{"compound": "B20 PtAl", "space_group": "#198", "system": "(001) surface plane, 9.7 Å thick", "method": "optB86b-vdW", "remark": "doubtful: it includes the strain energy of another functional's geometry", "surface energy [J/m2]": 1.7}
{"compound": "tetragonal Cd₄MnS₅", "space_group": "#82", "system": "P on the S site (next to 3 Cd and 1 Mn), 1/15 substitution", "method": "DFT (PBEsol)", "net spin moment of the cell [μB]": 14, "largest spin moment on one atom [μB]": 4.080}
{"compound": "monoclinic Sc₂S₃", "space_group": "#15", "system": "neutral Sc-site vacancy (site 2 of 2), 30 atoms/cell", "method": "WC", "remark": "doubtful: the moment doesn't fit the electron count, so bands are partly filled on this k-mesh", "net spin moment of the cell [μB]": 2.505, "largest spin moment on one atom [μB]": 0.436}
{"compound": "tetragonal Ca₅RhPd₄", "space_group": "#123", "system": "(110) surface plane, 7.4 Å thick", "method": "DFT (PBEsol)", "work function [eV]": 3.4}
{"compound": "Fe3Ir8", "space_group": "C2/m", "system": "(100) surface, 8.1 Å film", "method": "PBEsol+SOC", "surface energy [J/m2]": 3.3}
{"compound": "hexagonal GeC", "space_group": "#187", "method": "HSE06 hybrid DFT", "calculated widest gap near the Fermi level [eV]": 1.232, "calculated gap between filled and empty levels [eV]": 1.232}
{"compound": "rhombohedral Ga₄Al₃Sb₇", "space_group": "#146", "system": "neutral Al-site vacancy, 28 atoms per supercell, pure elements as reference", "method": "DFT-LDA", "remark": "doubtful: it includes the strain energy of another functional's geometry", "formation energy [eV]": 2.6}
{"compound": "TiGaF5", "space_group": "C2/c", "system": "neutral Ga vacancy, 28-atom cell", "method": "DFT-LDA", "net spin moment of the cell [μB]": 1, "largest spin moment on one atom [μB]": 0.153}
{"compound": "tetragonal InAl₄Sb₅", "space_group": "#119", "system": "(100) surface plane, 8.8 Å thick", "method": "rev-vdW-DF2", "remark": "doubtful: it includes the strain energy of another functional's geometry", "surface energy [J/m2]": 0.6}
{"compound": "Hf3RhCo2Al3", "space_group": "P-62m", "system": "(10-10) surface, 11.9 Å film", "method": "SevenNet-0 (machine-learned potential)", "surface energy [J/m2]": 1.7}
{"compound": "rhombohedral Hf₂Ta₂V₃C₇", "space_group": "#160", "method": "DFT-LDA", "density of states within about 0.4 eV of the Fermi level [states/eV per atom]": 0.379}
{"compound": "cubic Ru₉Zn₇Sb₈", "space_group": "#225", "system": "In on the Zn site (8-fold site), 1/7 substitution", "method": "r2SCAN meta-GGA", "density of states within about 0.4 eV of the Fermi level [states/eV per atom]": 0.464}
{"compound": "B2 PdCu", "space_group": "#221", "system": "Ta on the Cu site, 1/16 substitution", "method": "DFT (PBEsol)", "substitution energy [eV]": -2.1}
{"compound": "tetragonal In₈N₃As₅", "space_group": "#119", "system": "Se on the As site (site 1 of 2), 1/10 substitution", "method": "optB88-vdW", "remark": "doubtful: it includes the strain energy of another functional's geometry", "substitution energy [eV]": -1.0}
{"compound": "tetragonal Mn₃B₂", "space_group": "#127", "system": "(101) surface plane, 3.8 Å thick", "method": "HISS", "remark": "doubtful: it includes the strain energy of another functional's geometry", "surface energy [J/m2]": 2.1}
{"compound": "monoclinic Ti₂WMoC₄", "space_group": "#12", "system": "(010) surface plane, 4.6 Å thick", "method": "r2SCAN meta-GGA", "density of states within about 0.2 eV of the Fermi level [states/eV per atom]": 0.406}
{"compound": "tetragonal Ni₈BC₃", "space_group": "#89", "method": "HSE06 hybrid DFT", "density of states within about 0.4 eV of the Fermi level [states/eV per atom]": 0.282}
{"compound": "monoclinic ZrReS₄", "space_group": "#12", "method": "DFT-LDA", "density of states within about 0.4 eV of the Fermi level [states/eV per atom]": 0.443}
{"compound": "monoclinic CaAu₃Sn₃", "space_group": "#11", "system": "(010) surface plane, 7.0 Å thick", "method": "vdW-DF2", "remark": "doubtful: it includes the strain energy of another functional's geometry", "surface energy [J/m2]": 0.3}
{"compound": "cubic Pt₇Cu", "space_group": "#225", "method": "DFT-LDA", "density of states within about 0.4 eV of the Fermi level [states/eV per atom]": 1.115}
{"compound": "cubic Sr₂TiRuO₆", "space_group": "#225", "method": "HSE06 hybrid DFT", "largest spin moment on one atom [μB]": 1.508}
{"compound": "monoclinic P₂S₅", "space_group": "#15", "method": "r2SCAN+D3(BJ)", "lattice constant a [Å]": 12.12, "lattice constant b [Å]": 6.321, "lattice constant c [Å]": 9.347}
{"compound": "MoWOsTe4", "space_group": "P-1", "method": "HSE06 hybrid DFT", "mean electron effective mass [m_e]": 0.74}
{"compound": "hexagonal V₂WB₆", "space_group": "#191", "system": "(10-10) surface plane, 4.5 Å thick", "method": "TM", "work function [eV]": 5.4}
{"compound": "tetragonal Ca₃PClI₂", "space_group": "#123", "method": "PBEsol+D3(BJ)", "hole mass (harmonic mean over directions) [m_e]": 0.287, "shear modulus (Hill average) [GPa]": 25.32, "Young's modulus (Hill average) [GPa]": 62.86, "elastic constant C11 [GPa]": 104.4, "elastic constant C12 [GPa]": 14.06, "elastic constant C13 [GPa]": 7.75}
{"compound": "CaIn2Bi", "space_group": "P4/mmm", "system": "neutral In vacancy, 32-atom cell, from the pure elements", "method": "r2SCAN+D3(BJ)", "remark": "doubtful", "formation energy [eV]": 0.5}
{"compound": "CoNi₃Cu₂", "system": "(0001)-oriented film, thickness of about 12 Å, with substitution of the outermost Ni by Pt", "method": "MGGAC", "density of states within about 0.2 eV of the Fermi level [states/eV per atom]": 0.688, "largest spin moment on one atom [μB]": 2.027}
{"compound": "orthorhombic SiSO", "space_group": "#24", "method": "MACE-MPA-0 (machine-learned potential)", "formation energy [eV/atom]": -1.7}
{"compound": "rhombohedral Ni₂CuSn₄", "space_group": "#166", "method": "DFT-LDA", "density of states within about 0.2 eV of the Fermi level [states/eV per atom]": 0.367}
{"compound": "LaMnO3", "space_group": "Pnma", "method": "r2SCAN meta-GGA", "lattice constant a [Å]": 5.540, "lattice constant b [Å]": 7.828, "lattice constant c [Å]": 5.543, "experimental value": "a = 5.747 Å (295 K, neutron powder diffraction, on the paper's own axes)"}
{"compound": "Pd3S2", "space_group": "R32", "system": "(10-11) surface, 8.7 Å film", "method": "HSE06 hybrid DFT", "remark": "doubtful: it includes the strain energy of another functional's geometry", "surface energy [J/m2]": 0.5}
{"compound": "monoclinic Hf₂Sn₃Se₁₀", "space_group": "#12", "method": "rVV10", "formation energy [eV/atom]": -0.7}